DFT results

According to LDA+U, Ca2Ga2O5 (space group Ima2) has a computed largest energy gap near the Fermi level of 2.307 eV and a computed energy gap between occupied and unoccupied states of 2.307 eV. At the SCAN0 level, the Ca_Nb defect in monoclinic YNbO₄ (1 out of 8) shows a computed largest energy gap near the Fermi level of 2.400 eV, a M_tot per cell of 3 Bohr magnetons and a maximum spin magnetic moment on a single atom of 0.705 Bohr magnetons. As measured, undoped YNbO4 (C2/c) has a band gap of 4.1 eV (powder, absorption edge and luminescence excitation). According to HSE06 hybrid DFT, Rh substituting for In in delafossite AgInO2 (space group R-3m) (1 in 7) has a computed largest energy gap near the Fermi level of 1.635 eV and a computed energy gap between occupied and unoccupied states of 1.635 eV. In experiments on undoped AgInO2 (3-layer polytype, R-3m), the band gap is 2.05 eV (powder, diffuse reflectance). At the M06 level, the Sb_Ta defect in trirutile ZnTa₂O₆ (1 out of 8) shows a computed largest energy gap near the Fermi level of 5.131 eV and a computed energy gap between occupied and unoccupied states of 5.131 eV. Experimentally, undoped ZnTa2O6 (Pbcn) has a band gap of 4.36 eV. At the LAK level, the H_O defect (site 3 of 4) in mullite-type Bi₂Al₄O₉ (1 out of 18) shows a computed largest energy gap near the Fermi level of 3.143 eV and a computed energy gap between occupied and unoccupied states of 0.000 eV. According to HSE06 hybrid DFT, the Ir_Pt defect in TiMnPtAl (space group #216) (1 out of 8) has a computed largest energy gap near the Fermi level of 0.658 eV, a computed energy gap between occupied and unoccupied states of 0.658 eV, a M_tot per cell of 5 Bohr magnetons and a maximum spin magnetic moment on a single atom of 4.314 Bohr magnetons. According to HSE06 hybrid DFT, In₅Ga₂P₃As₄ (space group #8) has a computed largest energy gap near the Fermi level of 0.650 eV and a computed energy gap between occupied and unoccupied states of 0.650 eV. At the HSE06 hybrid DFT level, the Na_Si defect (site 3 of 3) in HP2-SiS₂ (1 out of 12) shows a computed largest energy gap near the Fermi level of 1.659 eV, a computed energy gap between occupied and unoccupied states of 1.586 eV, a M_tot per cell of 1 Bohr magnetons and a maximum spin magnetic moment on a single atom of 0.281 Bohr magnetons. At the HSE06 hybrid DFT level, the Ga_Nb defect in layered LiNbO₂ (1 out of 8) shows a computed largest energy gap near the Fermi level of 0.340 eV and a computed energy gap between occupied and unoccupied states of 0.136 eV. At the HSE06 hybrid DFT level, the S_As defect (site 4 of 4) in GaAl₄PAs₄ (space group #1) (1 out of 12) shows a computed largest energy gap near the Fermi level of 1.885 eV and a computed energy gap between occupied and unoccupied states of 0.000 eV. At the HSE06 hybrid DFT level, the Lu_Mo defect in scheelite-type CaMoO₄ (Lu doping level: 25%) shows a computed largest energy gap near the Fermi level of 2.080 eV, a computed energy gap between occupied and unoccupied states of 0.615 eV, a M_tot per cell of 3 Bohr magnetons and a maximum spin magnetic moment on a single atom of 0.806 Bohr magnetons. Experimentally, undoped CaMoO4 (I41/a) has a band gap of 4.76 eV (single crystal, optical absorption edge). According to HSE06 hybrid DFT, the Va_Te⁰ defect (site 3 of 3) in Zn₆S₂SeTe₃ (space group #8) (supercell size: 36 atoms) has a computed largest energy gap near the Fermi level of 1.923 eV and a computed energy gap between occupied and unoccupied states of 1.923 eV. According to B3PW91, Li substituting for Zn (site 3 of 3) in MgZn3S3Te (space group Pm) (16.7% Li) (remark: doubtful) has a computed largest energy gap near the Fermi level of 1.443 eV, a M_tot per cell of 0.000 Bohr magnetons and a maximum spin magnetic moment on a single atom of 0.000 Bohr magnetons. According to PBEsol+U, MgHg₂ZnS₄ (space group #156) has a computed largest energy gap near the Fermi level of 0.370 eV and a computed energy gap between occupied and unoccupied states of 0.370 eV. At the DD-RSH-CAM level, BaLaAgS₃ (space group #12) shows a computed largest energy gap near the Fermi level of 2.536 eV and a computed energy gap between occupied and unoccupied states of 2.536 eV. According to DFT-LDA, Al₂SiTe (space group #122) has a computed largest energy gap near the Fermi level of 0.946 eV and a computed energy gap between occupied and unoccupied states of 0.946 eV. At the r²SCAN+D3(BJ)-ATM level, the Ir_V defect in MgVO₃ (space group #63) (1 out of 6) shows a computed largest energy gap near the Fermi level of 0.805 eV and a computed energy gap between occupied and unoccupied states of 0.805 eV. At the HSE06 hybrid DFT level, the Va_Mn⁰ defect in a sheet of MnTeMoO₆ (supercell size: 36 atoms) shows a computed largest energy gap near the Fermi level of 2.127 eV, a computed energy gap between occupied and unoccupied states of 2.127 eV, a M_tot per cell of 13 Bohr magnetons and a maximum spin magnetic moment on a single atom of 4.344 Bohr magnetons. According to vdW-DF3-opt1, the O_N defect (site 4 of 4) in InGa₃Al₂N₆ (space group #25) (O doping level: 16.7%) has a computed largest energy gap near the Fermi level of 0.576 eV and a computed energy gap between occupied and unoccupied states of 0.000 eV. At the r²SCAN+D3(BJ) level, the Va_Mg⁰ defect (site 2 of 2) in Mg₂CdSn₃O₆ (space group #8) (supercell size: 48 atoms) shows a computed largest energy gap near the Fermi level of 1.858 eV and a computed energy gap between occupied and unoccupied states of 0.000 eV. At the DFT (PBEsol) level, the Va_Zn⁰ defect (site 1 of 4) in Mg₄Zn₄S₅Se₃ (space group #156) (supercell size: 48 atoms) shows a computed largest energy gap near the Fermi level of 1.442 eV and a computed energy gap between occupied and unoccupied states of 0.000 eV. At the HSE03 level, SrRuCoO₆ (space group #149) shows a computed largest energy gap near the Fermi level of 0.676 eV, a computed energy gap between occupied and unoccupied states of 0.676 eV and a maximum spin magnetic moment on a single atom of 0.809 Bohr magnetons. At the HSE06 hybrid DFT level, the Al_B defect in BaB₂GeO₆ (space group #148) (Al doping level: 12.5%) shows a computed largest energy gap near the Fermi level of 5.866 eV and a computed energy gap between occupied and unoccupied states of 5.866 eV. At the r²SCAN+rVV10 level, Sb substituting for Te (site 2 of 2) in W2Se3Te (space group P3m1) (16.7% Sb) shows a computed largest energy gap near the Fermi level of 0.927 eV and a computed energy gap between occupied and unoccupied states of 0.000 eV. At the HSE06 hybrid DFT level, the Va_Fe⁰ defect in elpasolite-type K₂LiFeF₆ (supercell size: 40 atoms) shows a computed largest energy gap near the Fermi level of 1.487 eV, a computed energy gap between occupied and unoccupied states of 1.363 eV, a M_tot per cell of 12 Bohr magnetons and a maximum spin magnetic moment on a single atom of 3.587 Bohr magnetons. At the HISS level, the Va_O⁰ defect in a sheet of H₃OBr (supercell size: 35 atoms) shows a computed largest energy gap near the Fermi level of 6.658 eV and a computed energy gap between occupied and unoccupied states of 6.658 eV. According to HSE06 hybrid DFT, the Ba_Zr defect in ferroelectric orthorhombic ZrO₂ (1 out of 16) has a computed largest energy gap near the Fermi level of 5.327 eV and a computed energy gap between occupied and unoccupied states of 5.327 eV. In the lab, undoped ZrO2 (phase not stated) shows a band gap of 5.8 eV (indirect). At the RS-DDH level, the Cl_Br defect in Sr₂H₂BrI (space group #99) (1 out of 4) shows a computed largest energy gap near the Fermi level of 5.379 eV and a computed energy gap between occupied and unoccupied states of 5.379 eV. According to HISS, the Va_Ga⁰ defect (site 1 of 3) in In₅Ga₃Se₈ (space group #6) (supercell size: 32 atoms) (remark: doubtful) has a computed largest energy gap near the Fermi level of 0.819 eV, a M_tot per cell of 0.500 Bohr magnetons and a maximum spin magnetic moment on a single atom of 0.054 Bohr magnetons. According to SCAN0, the Ru_Zn defect in zinc blende ZnO (1 out of 16) (remark: doubtful: the moment doesn't fit the electron count, so bands are partly filled on this k-mesh) has a computed largest energy gap near the Fermi level of 1.854 eV, a computed energy gap between occupied and unoccupied states of 0.000 eV, a M_tot per cell of 4.25 Bohr magnetons and a maximum spin magnetic moment on a single atom of 3.336 Bohr magnetons. Experiment gives undoped ZnO (zinc blende, F-43m) a band gap of 3.27 eV. At the DFT (PBEsol) level, the Sr_Ba defect (site 1 of 3) in Ba₅In₄S₇Te₄ (space group #44) (Sr doping level: 20%) shows a computed largest energy gap near the Fermi level of 1.241 eV and a computed energy gap between occupied and unoccupied states of 1.241 eV. In the lab, undoped Ba5In4S7Te4 (Imm2) shows a band gap of 2.13 eV (optical absorption edge). At the r2SCAN meta-GGA level, As substituting for S in CuHfNS (space group R-3m) (1 in 8) shows a computed largest energy gap near the Fermi level of 0.575 eV and a computed energy gap between occupied and unoccupied states of 0.000 eV.